| Crystal | Space group | System | Functional | Remark | Result | experiment |
|---|---|---|---|---|---|---|
| Au2Ag2SnBi | I4mm | - | DFT-PBEsol | - | elastic constant C33 128.4 GPa; elastic constant C44 29.99 GPa; Poisson's ratio (Hill average) 0.377; longitudinal speed of sound in a polycrystal 3.258 km/s; transverse speed of sound in a polycrystal 1.446 km/s; elastic Debye temperature 177.1 K | - |
| orthorhombic CuBaK2N6O12 | Fmmm | - | r²SCAN+rVV10 | - | largest spin moment on one atom 0.554 μB | - |
| orthorhombic PbSnGe4Si10 | Amm2 | - | GFN1-xTB (tight binding) | - | elastic Debye temperature 340.9 K | - |
| ZnV2O4 | I41/amd | Na substituting for V, 1 in 8 | DFT-r2SCAN | not the ground state | lattice constant a 5.983 Å; lattice constant c 8.279 Å; mean distance from the doped site to its 6 nearest neighbours 2.223 Å; change in volume per atom 0.810 % | - |
| rhombohedral strontium lanthanum zirconium oxide (SrLa2ZrO6) | R3 | - | DFT-HSE06 | - | formation energy -3.47 eV/atom | - |
| monoclinic Ga2Al3InSe5S | Cm | - | DFT (LDA) | doubtful: it includes the strain energy of another functional's geometry | formation energy -0.65 eV/atom | - |
| Ca2MnSnSe4 | P2/m | neutral Ca vacancy (site 2 of 2), 32-atom cell | DFT-PBEsol | - | largest spin moment on one atom 4.458 μB | - |
| monoclinic ordered Ta0.25Nb0.75Al3 | P2/m | neutral niobium on the aluminum site (site 6 of 6), cell size N_atoms = 32 | r²SCAN+SOC | - | density of states within about 0.4 eV of the Fermi level 0.224 states/eV per atom | - |
| tetragonal La-Ta-Ir compound LaTa2Ir2 | I4/mmm | cobalt-for-iridium substitution, substitution level 1/10 | GAM | - | density of states within about 0.4 eV of the Fermi level 0.722 states/eV per atom | - |
| HfFeP | Pnma | - | DFT-PBEsol | - | calculated band gap 0.00 eV | - |
| tetragonal Zr-Co-Ga compound Zr4CoGa | P4/mcc | neutral zirconium on the gallium site, cell size N_atoms = 24 | DFT-r2SCAN | - | mean outward shift of the defect site's first shell of neighbours 0.074 Å; largest shift of a host atom 0.088 Å | - |
| orthorhombic La-Cu-Ga compound La2Cu2Ga | Immm | - | DFT-r2SCAN | - | volume 22.0 Å³/atom | - |
| barium gold germanide (BaAu3Ge) | - | (100) slab, ca. 12 Å thick, in the ordered crystal's own setting | DFT-HSE06 | - | calculated band gap 0.00 eV | - |
| (110)-oriented tetragonal Nb-V-Ru compound NbVRu2 surface | P4/mmm | film thickness 4.1 Å | DFT-HSE06 | - | density of states within about 0.2 eV of the Fermi level 1.011 states/eV per atom | - |
| rhombohedral Ti2CSb | R-3m | - | DFT-r2SCAN | - | formation energy -0.76 eV/atom | - |
| trigonal platinum gold telluride (Pt2AuTe3) | P-3m1 | - | PET-MAD-S 1.6 (machine-learned potential) | - | formation energy -0.28 eV/atom | - |
| ZrNi4Cu | F-43m | neutral Cu vacancy, 24-atom cell, from the pure elements | r²SCAN+SOC | - | formation energy 1.71 eV | - |
| monoclinic titanium palladium nickel phosphide (Ti3PdNi3P4) | Pm | - | optPBE-vdW | doubtful: it includes the strain energy of another functional's geometry | formation energy -0.87 eV/atom | - |
| Sc4NbCo5 | P4/mmm | - | HISS | - | density of states within about 0.2 eV of the Fermi level 0.308 states/eV per atom; spin polarisation near the Fermi level 31.58 %; largest spin moment on one atom 1.717 μB | - |
| Fe-Co-Zn compound FeCoZn | - | (110) slab, ~10 Å thick, outermost Co replaced by Ir | DFT-PBEsol | - | density of states within about 0.2 eV of the Fermi level 0.703 states/eV per atom; spin polarisation near the Fermi level -24.04 %; largest spin moment on one atom 2.627 μB | - |
| Hf5ZrTi2N4 | P1 | F substituting for N (next to 3 Hf, 2 Ti and 1 Zr), 1 in 12 | DFT-HSE06 | - | density of states within about 0.4 eV of the Fermi level 0.331 states/eV per atom | - |
| (10-11)-oriented A-lanthanum(III) oxide surface | - | film thickness 11.8 Å | DFT-HSE06 | - | calculated band gap 1.84 eV | bulk La2O3 (P-3m1): band gap = 5.4 eV (single crystal, optical absorption edge) |
| Fe4CoSi | - | (101) film, about 11 Å thick (on the ordered crystal's own axes), with Ni for the outermost Fe | DFT-r2SCAN | - | density of states within about 0.2 eV of the Fermi level 0.551 states/eV per atom; spin polarisation near the Fermi level -37.94 %; largest spin moment on one atom 2.962 μB | - |
| rhombohedral zinc aluminum telluride (Zn3Al2Te6) | R3 | neutral vacancy on the zinc sublattice, cell size N_atoms = 33 | AM05 | - | calculated widest gap near the Fermi level 0.874 eV; calculated gap between filled and empty levels 0.567 eV | - |
| Mg2Rh5AlB2 | P4/mbm | C substituting for B, 1 in 8 | DFT-r2SCAN | - | density of states within about 0.4 eV of the Fermi level 0.254 states/eV per atom | - |
| GaSF | - | two-dimensional (2D) nanosheet | DFT-PBEsol | doubtful | ionization potential 7.02 eV | - |
| cubic Y-Ir-Ni compound Y2IrNi | Fm-3m | neutral vacancy on the nickel sublattice, 32-atom supercell, referenced to the pure elements | optB88-vdW | doubtful: it includes the strain energy of another functional's geometry | formation energy 0.44 eV | - |
| orthorhombic strontium magnesium hydride (SrMgH4) | Cmc21 | (010) surface, film thickness 6.6 Å | DFT-HSE06 | - | distance between the film's outermost nuclei 5.268 Å; shortest distance between two atoms 1.853 Å | - |
| (110)-oriented tetragonal Ir-Cu compound IrCu surface | P4/nmm | film thickness 7.7 Å | r²SCAN+SOC | - | work function 5.20 eV | - |
| hexagonal SnTi4C2Se | P-6m2 | - | vdW-DF3-opt2 | doubtful: it includes the strain energy of another functional's geometry | formation energy -0.99 eV/atom | - |
| rhombohedral silicon monotelluride (SiTe) | R-3m | two-dimensional (2D) nanosheet, layer count 3 | DFT (LDA) | doubtful | work function 4.14 eV | - |
| (100)-oriented tetragonal Rh-Pt compound RhPt3 surface | I4/mmm | film thickness 7.8 Å | DFT-HSE06 | - | calculated band gap 0.00 eV | - |